{"formula": "TaMo6Cr", "sg": "Cmmm", "xc": "DFT (r2SCAN)", "calculated band-gap energy [eV]": 0.00}
{"formula": "TiMoAs2", "sg": "#26", "case": "-1% [001] uniaxial strain", "xc": "WC", "calculated band-gap energy [eV]": 0.00}
{"formula": "CdSnSTe", "sg": "#119", "xc": "DFT (r2SCAN)", "589 nm reflectivity [%]": 49.67, "n(589 nm)": 3.756, "extinction coefficient at 589 nm": 2.689, "n(193 nm)": 1.298, "extinction coefficient at 193 nm": 1.684}
{"formula": "Al2SSe2", "sg": "#9", "case": "-0.5% [001] uniaxial strain", "xc": "TASK", "calculated direct gap Eg,dir [eV]": 4.534}
{"formula": "CuInGeS4", "sg": "#82", "xc": "DFT-PBEsol", "remark": "doubtful", "stiffness matrix element C44 [GPa]": 33.20}
{"formula": "ZrTaPt8", "sg": "#65", "xc": "DFT (r2SCAN)", "length of lattice vector a [Å]": 3.982, "cell parameter along the b axis [Å]": 20.12, "c lattice constant [Å]": 3.987, "ρ [g/cm^3]": 19.06, "mean nearest-neighbor separation [Å]": 2.805}
{"formula": "K6GaBAs4", "sg": "#5", "xc": "hybrid DFT (HSE06)", "electron band mass [m_e]": 0.35}
{"formula": "CoIn4Cu5", "sg": "#156", "xc": "DFT (LDA)", "remark": "doubtful: it includes the strain energy of another functional's geometry", "formation energy from the elements [eV per atom]": 0.37}
{"formula": "CrCo2PdN", "sg": "#123", "xc": "DFT (r2SCAN)", "length of lattice vector a [Å]": 3.795, "ρ [g/cm^3]": 8.506, "mean nearest-neighbor separation [Å]": 2.069}
{"formula": "Fe7Sn", "sg": "#139", "xc": "TPSS", "total magnetic moment per atom [μ_B/atom]": 2.10}
{"formula": "alpha-MoB2", "sg": "P6/mmm", "case": "-1% uniaxial strain along [1-100]", "xc": "DFT (r2SCAN)", "length of lattice vector a [Å]": 2.994, "c lattice constant [Å]": 3.344, "ρ [g/cm^3]": 7.483, "mean nearest-neighbor separation [Å]": 1.952, "shortest bond length from B to its first coordination sphere [Å]": 1.727, "largest B–ligand distance in the first coordination shell [Å]": 1.736, "expt.": "unstrained MoB2 (AlB2 (C32) type, P6/mmm): a = 3.05 Å (boron-deficient, near 70 at.% B, X-ray diffraction); unstrained MoB2 (AlB2 type, P6/mmm): density 7780 kg/m³"}
{"formula": "WAlO4", "sg": "#12", "case": "biaxial ε∥ = -1.2%, (001) plane", "xc": "vdW-DF", "calculated band-gap energy [eV]": 1.17}
{"formula": "Al4NbC5", "sg": "#87", "case": "constrained to the Hf4NbC5 lattice", "xc": "DFT (r2SCAN)", "mean nearest-neighbor separation [Å]": 2.263, "average distance from the Al site to its 6 nearest neighbors [Å]": 2.306}
{"formula": "AgCrTe2", "sg": "R-3m", "xc": "DFT (r2SCAN)", "length of lattice vector a [Å]": 4.037, "c lattice constant [Å]": 24.52, "ρ [g/cm^3]": 5.975, "mean nearest-neighbor separation [Å]": 2.666}
{"formula": "PdPb", "sg": "#62", "xc": "DFT-PBEsol", "ρ [g/cm^3]": 12.66, "mean nearest-neighbor separation [Å]": 2.761, "length of lattice vector a [Å]": 6.394, "cell parameter along the b axis [Å]": 4.119, "c lattice constant [Å]": 6.248, "average distance from the Pb site to its 6 nearest neighbors [Å]": 2.817}
{"formula": "Sr2Bi2O2Se3", "sg": "#12", "case": "biaxial ε∥ = +3%, (001) plane", "xc": "r2SCAN0", "calculated direct gap Eg,dir [eV]": 2.556}
{"formula": "BaSrCl4", "sg": "P4/mmm", "case": "+1.6% biaxial strain in the (110) plane", "xc": "hybrid DFT (HSE06)", "lattice strain Δd/d0 of the (110) planes [%]": -0.931}
{"formula": "brookite titanium dioxide", "case": "biaxial ε∥ = +0.75%, (001) plane", "xc": "DFT-PBEsol", "hole conductivity effective mass (directional harmonic mean) [m_e]": 1.494, "energy relative to the unstrained structure [meV atom⁻¹]": 0.997, "mean in-plane stress σ∥ (positive = tensile) [GPa]": 2.295, "expt.": "unstrained TiO2 (anatase, I41/amd): hole mass 0.8 m_e (298 K)"}
{"formula": "Ta3Nb4Co6", "sg": "#166", "xc": "DFT (r2SCAN)", "formation energy from the elements [eV per atom]": -0.13}
{"formula": "SnGeSe2", "sg": "Pmc21", "xc": "hybrid DFT (HSE06)", "calculated band-gap energy [eV]": 1.14}
{"formula": "Bi2OS2", "sg": "#129", "xc": "HSE06+D3(BJ)", "calculated direct gap Eg,dir [eV]": 1.220, "hole conductivity effective mass (directional harmonic mean) [m_e]": 0.151, "Voigt–Reuss–Hill shear modulus [GPa]": 35.80, "Hill-averaged Young's modulus [GPa]": 93.12, "stiffness matrix element C11 [GPa]": 159.3, "stiffness matrix element C12 [GPa]": 87.14, "expt.": "optical gap 0.99 eV (from a Tauc plot that assumes a direct transition, at an unstated temperature, by diffuse reflectance, on a powder)"}
{"formula": "Cu10AlIn", "sg": "#189", "case": "biaxial ε∥ = -1%, (0001) plane", "xc": "DFT (r2SCAN)", "volume [Å³/atom]": 12.3}
{"formula": "Pt3AgCu2Al2", "sg": "#47", "xc": "DFT (LDA)", "N(E) within ~0.2 eV of EF [states/eV per atom]": 0.226}
{"formula": "Fe3Cu4", "sg": "#146", "case": "biaxial ε∥ = +3%, (10-10) plane", "xc": "DFT-PBEsol", "N(E) within ~0.2 eV of EF [states/eV per atom]": 0.842, "degree of spin polarisation around EF [%]": -54.85, "largest on-site spin moment [Bohr magnetons]": 2.433, "mean in-plane stress σ∥ (positive = tensile) [GPa]": 8.036}